DFT results

Formula	Symmetry	System	Method	Remark	Result	measured
CaSbNO2	Ima2, #46	-	PBEsol	doubtful	average electronic part of the relative permittivity 6.591; directionally averaged long-wavelength refractive index 2.567	-
CuPt2NiAl4	Cmmm	-	PBEsol	-	electronic density of states near the Fermi level (within about 0.2 eV) 0.294 states/eV per atom	-
scheelite VScO4	-	-	HSE06	-	calculated lowest direct bandgap 3.980 eV	VScO4 (I41/amd): optical gap 3.49 eV (77 K, lowest band of the luminescence excitation spectrum)
AlGa2BP4	Amm2, #38	uniaxial [010] strain of -4.5%	r2SCAN+D4	-	strain-induced change in total energy 22.01 meV atom⁻¹; uniaxial stress σ (positive in tension) -8.888 GPa	-